CdGaSbS in R3m, No. 160 was studied in PET-OMAD-S (machine-learned potential), where its atomic volume equals 26.6 A^3/atom.
LaIrGa3 in Fmm2, No. 42 was studied in MACE-MPA-0 (machine-learned potential), where its atomic volume equals 20.4 A^3/atom.
AlB2-type CrB2 was studied in SOGGA, where its atomic volume equals 7.3 A^3/atom. Experimentally, it has a volume of 7.82 Å³/atom (diffraction).
Within r2SCAN, CsF3 in R-3m is found to have an atomic volume of 19.1 A^3/atom.
Within PET-OMat-S (machine-learned potential), Ti4IrZn in P4/mmm, No. 123 is found to have an atomic volume of 15.9 A^3/atom.
chalcopyrite LiGaSe2 was studied in WC, where its atomic volume equals 23.4 A^3/atom. Experimentally, LiGaSe2 (Pna21) has a volume of 22.98 Å³/atom (diffraction).
Within PET-MAD-S 1.6 (machine-learned potential), MgLaAg2Zn2 in P-3m1, No. 164 is found to have an atomic volume of 20.5 A^3/atom.
Within PBEsol, ordered Ga0.5Al0.5BP2 in Amm2, No. 38 (-1% biaxial strain in the (001) plane) is found to have an atomic volume of 15.4 A^3/atom.
CaTl2I4 in C2/m (at 3 GPa) was studied in LDA, where its atomic volume equals 32.6 A^3/atom.
VNi in P4/mmm was studied in r2SCAN, where its atomic volume equals 11.6 A^3/atom.
PdSb2 in Pnnm (+2.4% uniaxial strain along [010]) was studied in optB86b-vdW, where its atomic volume equals 24.2 A^3/atom. Experiment gives unstrained PdSb2 (Pa-3) a volume of 22.45 Å³/atom (diffraction).
Within optB88-vdW, A-type Y2O3 in P-3m1 is found to have an atomic volume of 13.6 A^3/atom. In experiments on Y2O3 (Ia-3), the volume is 14.90 Å³/atom (295 K, diffraction).
Within r2SCAN, PtCd5 in P-6m2, No. 187 is found to have an atomic volume of 19.9 A^3/atom.
In2AlNP2 in P3m1, No. 156 was studied in PBEsol, where its atomic volume equals 20.1 A^3/atom.
NiPtCu8 in P2/m was studied in SevenNet-l3i5 (machine-learned potential), where its atomic volume equals 12.2 A^3/atom.
Within PET-OMAD-S (machine-learned potential), AuInS2 in P-4m2 is found to have an atomic volume of 23.7 A^3/atom.